Calculated properties

bond scission of adsorbed CH3NCH(O)O that gives CH3NCHO* and O* on copper (111)
functional: optB88-vdW//rev-vdW-DF2
remark: the same calculation in rev-vdW-DF2 missed its lab check
activation barrier from the adsorbed reactant: 0.16 eV

Ga2O3 with an amorphous structure, O atom (bonded to 3 Ga; 3.60 Å from the defect) at interstitial H (charge +1; as a hydroxyl; nearest metals Ga at 2.5 Å, Ga at 2.7 Å, Ga at 2.8 Å, Ga at 2.8 Å and Ga at 2.8 Å)
functional: r²SCAN
remark: such values missed their lab check; a learned potential made the glass
quadrupole coupling C_Q of ¹⁷O: 6.13 MHz
field-gradient asymmetry η: 0.22

Hf2Al3 (Fdd2), r2SCAN structure, axes c < a < b
functional: r²SCAN
ballistic conductance per area (across the (001) plane): 0.496 ×10¹⁵ S/m²
ballistic conductance per area (across the (100) plane): 0.383 ×10¹⁵ S/m²
ballistic conductance per area (across the (010) plane): 0.332 ×10¹⁵ S/m²
ballistic conductance per area (across the (110) plane): 0.359 ×10¹⁵ S/m²
ballistic conductance per area (across the (101) plane): 0.462 ×10¹⁵ S/m²
ballistic conductance per area (across the (011) plane): 0.474 ×10¹⁵ S/m²

gaseous WOCl4(OMe2), name: tetrachloro(dimethyl ether)oxotungsten
functional: ωB97X-D3(BJ)
shortest W-O distance (center to ligand): 1.662 Å
longest W-O distance (center to ligand): 2.411 Å
W-Cl distance (center to ligand): 2.300 Å
smallest Cl-W-Cl angle: 88 degrees
largest Cl-W-Cl angle: 163 degrees
smallest Cl-W-O angle: 81 degrees

bare RuAl(110) surface, surface Ru atom (bonded to 6 Al and 4 Ru, and to 2 Cl of the adsorbate; 0.2 Å above the adsorbate-free surface's top heavy atom) beside reacted NbCl5 (split into Cl3Nb (on Al and Ru) and 2 × Cl (on Al and Ru)), at a coverage of 1.00/nm²
functional: PBEsol ΔSCF on r2SCAN+rVV10 geometries
remark: its lab check passed, but had no case like this; its calibration, in a metal, may not carry over; other products may be lower
core-level Ru 3d5/2 binding energy (from the Fermi level, calibrated to one measured line): 278.86 eV

SiO2/Si0.75Ge0.25(001) strained to Si, O atom (bonded to 2 Si at 1.61 to 1.67 Å with an angle of 130°; 3.5 Å from the defect's centre; 1.3 Å into the amorphous SiO2 from the interface) at an O vacancy with added F (charge 0; spin moment 1 μB; 3.8 Å into the amorphous SiO2 from the interface) in a stack
functional: r2SCAN ΔSCF on HSE06 geometries
remark: atoms' shifts narrowly missed their lab check; one small model of the interface; the alloy is an ordered stand-in; the mean of any spin-split line
core-level O 1s binding-energy shift (relative to the same atom without the defect): -0.27 eV

wurtzite gallium(III) nitride, strontium atom occupying a gallium lattice site, M_tot = 2 μ_B at q = +1, M_tot = 1 μ_B at q = 0
functional: DD-r2SCAN
remark: such values missed their lab check
emission width at 0 K (electron capture at charge +1): 0.38 eV

AlCl3 on β-Si3N4(0001) (6.0 Cl/nm², 6.0 NH/nm²), undissociated, 0.67 molecules/nm²
functional: RPA@PBEsol//r2SCAN+rVV10
remark: not checked against measurements; counts from the monomer, though the vapour can be largely dimers
adsorption energy (negative if bound): -0.36 eV

a single Mo adatom on Mo(110) with Pt in a quarter of its top layer
functional: PBEsol
remark: not checked against measurements; the added element's arrangement is assumed
hopping diffusion barrier in the easiest direction: 1.045 eV
barrier for exchange with a surface atom: 1.109 eV

aqueous conversion of [WO2F2(H2O)2] (distorted octahedral, singlet) to [WOF2(OH)2(H2O)] (octahedral, singlet), water in the balanced reaction taken as liquid
functional: LC-ωPBE-D3(BJ)/SMD//B3LYP-D4 with no outer waters
remark: not checked against measurements
standard Gibbs energy change at 25 °C: 2.3 kJ/mol

low-density amorphous structure of InGaZnO4 at 5.53 grams per cubic centimetre, O atom (bonded to 1 In, 2 Ga and 1 Zn at 1.84 to 2.41 Å), defect-free, melt-quenched sample 1
functional: LAK on r2SCAN geometries
remark: such values missed their lab check; a learned potential made the glass
quadrupole coupling C_Q of ¹⁷O: -3.22 MHz

amorphous In-Ga-Zn oxide (In:Ga:Zn = 2:1:1), In atom (bonded to 6 O; 2.91 Å from the defect) at interstitial H (charge +1; as a hydroxyl; nearest metals Zn at 2.4 Å, In at 2.6 Å, Zn at 2.6 Å, Ga at 2.7 Å and In at 2.8 Å)
functional: HSE06 on r2SCAN geometries
remark: such values missed their lab check, which had only other elements; a learned potential made the glass; includes a lasting rearrangement of the glass
quadrupole coupling C_Q of ¹¹⁵In: 266 MHz

m-ZrO2(-111) hydroxylated with 4.5 bridging OH nm⁻², reaction Ru(tmm)(CO)3 → Ru(tmm)(CO)2* + CO (Ru(tmm)(CO)3 = tricarbonyl(trimethylenemethane)ruthenium) at a full inhibitor layer of butanethiol (bound by BuSH + OH* → C4H9S* + H2O; 3.0 per nm²), 1.33 nm² periodic slab model
functional: r2SCAN+rVV10
remark: an unconfirmed saddle
reacting Ru-O distance at the transition state: 2.58 Å
reacting Ru-C distance at the transition state: 2.71 Å

tetragonal (P42/nmc) HfO2 with Be on 3.12% of the cation sites and compensating vacancies on 1.56% of the O sites, clamped to the polar phase's (111) plane at 0% biaxial strain, in its own lowest orientation, one quasi-random Hf31BeO63 cell
functional: r2SCAN+rVV10
remark: not checked against measurements; the tetragonal cell is distorted, and is tetragonal only on average
mean optical permittivity: 4.66

gaseous SiF2(NHtBu)⁺, singlet, cation of: (tert-butylamido)difluorosilicon
functional: ωB97X-D3(BJ)
Si-F distance (center to ligand): 1.543 Å
Si-N distance: 1.614 Å
F-Si-F angle: 113 degrees
smallest F-Si-N angle: 120 degrees
largest F-Si-N angle: 127 degrees

a-SiO2 slab with 4.1 surface OH per nm², reaction O-H* + HfCp(NMe2)3 → O-Hf(C5H5)(NMe2)2* + HNMe2 (HfCp(NMe2)3 = (cyclopentadienyl)tris(dimethylamido)hafnium) at a full inhibitor layer of 1,2,4-triazole (bound by triazole + OH* → C2H2N3* + H2O; 3.4 per nm²), less one molecule per cell,, at a gas pressure of 10 Pa, in a 1.45 nm² simulation cell
functional: transition-state theory on HSE06-D3(BJ)//r2SCAN+rVV10
remark: not checked against measurements; from a constrained structure, not a true saddle; one patch of a glass that a learned potential made; the slab has a lower form; with estimated vibrations
log10 of the net rate per site in s⁻¹, ignoring competing reactions (150 °C): -1.9
log10 of the net rate per site in s⁻¹, ignoring competing reactions (250 °C): -2.5
log10 of the net rate per site in s⁻¹, ignoring competing reactions (350 °C): -2.9

gaseous CuI2⁺, triplet, cation of: copper diiodide
functional: ωB97X-D3(BJ)
remark: a ground state's spin is unsure
harmonic wavenumber (mode 1 of 4 in ascending order): 44 cm-1
harmonic wavenumber (mode 2 of 4 in ascending order): 45 cm-1
harmonic wavenumber (mode 3 of 4 in ascending order): 127 cm-1
harmonic wavenumber (mode 4 of 4 in ascending order): 260 cm-1

palladium(II,IV) fluoride (R-3c)
functional: rev-vdW-DF2
remark: open d shells are described poorly without a U; only collinear orders in a small cell were searched
net magnetic moment per formula unit: 0.70 μB
largest atomic moment: 0.49 μB
expt.: PdF3 (R-3): ordered moment = 1.75 μB (powder, for Pd, neutron diffraction)

amorphous mixed oxide of indium, gallium and zinc in the atomic proportions 4:2:3, O atom (bonded to 1 In and 3 Zn at 1.95 to 2.19 Å), defect-free, melt-quenched sample 6
functional: r2SCAN with semicore states
remark: such values missed their lab check; a learned potential made the glass
quadrupole coupling C_Q of ¹⁷O: -1.14 MHz

F-covered InP(110) at a coverage of 1.4 F atoms/nm², starting from the clean surface, reaction 1/2 F2(g) → F(surface), in-plane supercell area: 1.47 nm2
functional: rev-vdW-DF2//r2SCAN+rVV10
remark: r2SCAN+rVV10 missed its lab check on metals
mean reaction energy (from zero up to this coverage): -2.99 eV

F⁻-induced scission of the Ge-H bond of Ge(GeH3)2F-H (a Ge model cluster) in water, 3 extra explicit H2O, [etchant] = 1 M, associative pathway
functional: ωB97M-V/SMD//B3LYP-D4
remark: this method missed its lab check; the change with temperature is unreliable; ωB97M-V's barriers for Ge and SiGe are far above those from measured etch rates
Gibbs energy barrier at 80 °C (largest rise from the reactants or any minimum reached first): 170.4 kJ/mol
log10 of the Eyring rate per bond in s⁻¹ (80 °C, 1 mol/L of etchant): -12.3

HgIn (R-3m), r2SCAN lattice parameters and atomic positions
functional: r2SCAN + SOC
product ρλ of resistivity and mean free path (constant mean free path, along a): 9.02 ×10⁻¹⁶ Ω m²
product ρλ of resistivity and mean free path (constant mean free path, along c): 7.69 ×10⁻¹⁶ Ω m²
product ρλ of resistivity and mean free path (constant mean free path, from the conductivity's mean over directions): 8.53 ×10⁻¹⁶ Ω m²

bare (0001)-oriented cobalt surface, Cl atom (bonded to Mo) of intact adsorbed MoO2Cl2, at a coverage of 1.19/nm²
functional: RPBE ΔSCF on r2SCAN+rVV10 geometries
remark: its lab check passed, but had no case like this; partly dissociated, with a bond stretched by over 18%; at best metastable, as a reacted form is lower
core-level Cl 2p3/2 binding energy (from the Fermi level, calibrated to one measured line): 198.11 eV

gaseous Mo(iPr)Cl5, name: pentachloro(isopropyl)molybdenum
functional: binary-encounter-Bethe (BEB) theory on Hartree-Fock orbitals with an ωB97M-V threshold
remark: not checked against measurements; Hartree-Fock's electronic state may differ from DFT's
peak total electron-impact ionization cross section: 26.8 Å²
electron energy at the peak of the ionization cross section: 74 eV

bond-breaking step that turns adsorbed SiH2F2 into adsorbed SiHF2 plus hydrogen adatom on Co/Si-terminated CoSi(100)
functional: rev-vdW-DF2
remark: this method missed its lab check; it probably has a faster way to split
activation barrier from the adsorbed reactant: 0.25 eV
energy of the transition state relative to the gas-phase reactant: -0.96 eV

zinc-blende GeSi, boron atom occupying a germanium lattice site adjacent to a silicon vacancy, ordered alloy, total magnetic moment 2 μB for q = -1 and 1 μB for q = -2
functional: r²SCAN
remark: the spin is unsure; the pair isn't bound at some charges
mass-weighted displacement ΔQ between the charge states (-1/-2): 2.40 amu^½ Å
largest displacement of an atom between the charge states (-1/-2): 0.13 Å

removal of one oxygen atom from an isolated CrO2(OH)2 molecule to leave CrO(OH)2
functional: B2GP-PLYP-D3(BJ)//ωB97X-D3(BJ)
remark: not checked against measurements; the double hybrid and the other functionals disagree; spin-contaminated
bond dissociation energy at 0 K: 6.02 eV

α-Al2O3 (R-3c), N on O's site next to a vacancy of O, charge +3, atom: O with 1 N at 1.56 Å and 2 Al at 1.88 Å, 1.6 Å from the defect
functional: HSE06 ΔSCF on r2SCAN geometries
remark: such values missed their lab check
core-level O 1s binding-energy shift (relative to the perfect crystal): 2.14 eV

layered hexagonal (held flat) AlN with Zn on 6.25% of the cation sites and Mo on 2.08% of the cation sites, stress-free, one quasi-random Al44Zn3MoN48 cell
functional: HSE06 on r2SCAN+rVV10 geometries
remark: not checked against measurements
energy relative to the wurtzite phase: 204.9 meV per formula unit

B2C2Lu (P4/mbm), r2SCAN lattice parameters and atomic positions
functional: r2SCAN + SOC + Boltzmann transport with a constant mean free path
remark: the same calculation in r2SCAN missed its lab check
apparent carrier density from the size of the mean Hall coefficient at 295 K: 2.21 ×10²² cm⁻³
Hall mobility at 295 K per nm of mean free path: 1.84 cm²/(V s)

delta-AuSn (P63/mmc), r2SCAN lattice parameters and atomic positions
functional: r²SCAN
ballistic conductance per area (across the (0001) plane): 0.678 ×10¹⁵ S/m²
ballistic conductance per area (across the (10-10) plane): 0.698 ×10¹⁵ S/m²
ballistic conductance per area (across the (11-20) plane): 0.711 ×10¹⁵ S/m²
ballistic conductance per area (across the (10-11) plane): 0.671 ×10¹⁵ S/m²

the reaction cyclo[CH(SiI2)CHCHCHCH]* → (Cp)* + SiI2* on Si-terminated IrSi(011) (axes b < a < c)
functional: rev-vdW-DF2
remark: this method missed its lab check
activation barrier from the adsorbed reactant: 0.66 eV